Computed values

Formula; Symmetry; Functional; Result; lab value
Ba5 F36 Ge1 K7 Li5 Zn6; Cm; hybrid DFT (HSE06); calculated least direct gap 5.45 eV; -
Ca2 La1 Mo1 N1 O5; P2₁; hybrid DFT (HSE06); "calculated least direct gap 3.57 eV; calculated band gap with spin-orbit coupling 3.39 eV"; -
sulvanite (Cu₃VS₄); -; hybrid DFT (HSE06); calculated least direct gap 2.38 eV; -
chalcopyrite MgSnAs₂; -; HSE06+D3; "calculated least direct gap 1.47 eV; density 4.60 g/cm³; energy above competing phases 19 meV/atom"; -
Be2 F6 Mg1; P4₃2₁2; hybrid DFT (HSE06); "calculated least direct gap 9.43 eV; density 1.97 g/cm³; energy above competing phases 43 meV/atom"; -
Ca5 Li1 O9 V3; P1; hybrid DFT (HSE06); "calculated least direct gap 2.13 eV; density 3.97 g/cm³; energy above competing phases 66 meV/atom"; -
Li1 N2 Na1 Sn2; Pmc2₁; hybrid DFT (HSE06); calculated least direct gap 2.25 eV; -
Bi1 Mg1 O6 Sb1; P321; hybrid DFT (HSE06); calculated least direct gap 1.93 eV; -
O11 Pb8 Tc2; P4/nnc; hybrid DFT (HSE06); calculated least direct gap 1.09 eV; -
Pd1 Se1 Sr2; I4₁/amd; hybrid DFT (HSE06); "calculated least direct gap 1.52 eV; calculated band gap with spin-orbit coupling 1.39 eV"; -
Ag2Te2O7; Imma; hybrid DFT (HSE06); calculated least direct gap 0.70 eV; -
Be2 Cd1 Te4 Zn1; Pmn2₁; hybrid DFT (HSE06); calculated least direct gap 2.64 eV; -
GdBeAlO4; Pnma; hybrid DFT (HSE06); calculated least direct gap 6.36 eV; -
HfTi2O6; Pnma; hybrid DFT (HSE06); "calculated least direct gap 4.65 eV; density 6.56 g/cm³; energy above competing phases 24 meV/atom"; -
ZrSiO₄ (zirconium silicate); I4₁/amd; PBE0; "calculated least direct gap 7.56 eV; density 4.66 g/cm³"; density = 4.68 g/cm³ (zircon, theoretical density)
As1 B1 O6 Si1; C2; hybrid DFT (HSE06); calculated least direct gap 6.67 eV; -
F4 I1 Nb2; Im3̄m; hybrid DFT (HSE06); calculated least direct gap 1.60 eV; -
Cs2 H6 K1 Y1; Fm3̄m; hybrid DFT (HSE06); "calculated least direct gap 3.90 eV; calculated band gap with spin-orbit coupling 3.89 eV"; -
Al1 Cu1 I4; P4̄3n; hybrid DFT (HSE06); calculated least direct gap 4.10 eV; -
Ga2 Ge1 O5; Pnnm; hybrid DFT (HSE06); "calculated least direct gap 4.50 eV; density 4.92 g/cm³; energy above competing phases -4 meV/atom"; density = 4.98 g/cm³
Ba3 Sn1 Te4; R3m; hybrid DFT (HSE06); "calculated least direct gap 1.59 eV; calculated band gap with spin-orbit coupling 1.54 eV; density 5.06 g/cm³; energy above competing phases 11 meV/atom"; -
La3SbO7; Cmcm; hybrid DFT (HSE06); calculated least direct gap 4.97 eV; -
Bi2 S2 Se1; Pnma; r²SCAN+rVV10; calculated least direct gap 1.33 eV; -
Bi6Cu5O12; P-1; DFT-PBEsol; calculated least direct gap 0.76 eV; -
zinc-blende CdTe; F-43m; hybrid DFT (HSE06); calculated least direct gap 1.57 eV; band gap = 1.5 eV (zinc blende)
In1 N1 O4; Pcca; hybrid DFT (HSE06); "calculated least direct gap 3.39 eV; calculated band gap with spin-orbit coupling 3.39 eV"; -
ordered Mg₀.₇₅Cd₀.₂₅B₄; Pm; hybrid DFT (HSE06); "calculated least direct gap 0.84 eV; calculated band gap with spin-orbit coupling 0.46 eV"; -
orthorhombic barium disilicide; -; hybrid DFT (HSE06); calculated least direct gap 1.41 eV; BaSi2 (Pnma): smallest direct gap = 1.39 eV (film, 500 nm, 295 K, direct absorption edge from photocurrent spectrum)
As1 Hg1 I1 Zn1; Pmma; HSE06+D3; "calculated least direct gap 2.39 eV; calculated band gap with spin-orbit coupling 2.27 eV; density 6.68 g/cm³; energy above competing phases 26 meV/atom"; -
Ba3SiO5; I4/mcm; hybrid DFT (HSE06); calculated least direct gap 5.04 eV; -
SrZnO2; Pnma; HSEsol; "calculated least direct gap 3.92 eV; calculated band gap with spin-orbit coupling 3.91 eV; density 5.76 g/cm³; energy above competing phases -10 meV/atom"; SrZnO2 (Pnma): band gap = 3.95 eV (nanostructure, optical absorption edge)
CuTaN₂ (copper tantalum nitride); Pna2₁; hybrid DFT (HSE06); "calculated least direct gap 2.75 eV; calculated band gap with spin-orbit coupling 2.46 eV; density 8.84 g/cm³; energy above competing phases 224 meV/atom"; CuTaN2 (R-3m): optical gap = 1.5 eV (powder, diffuse reflectance)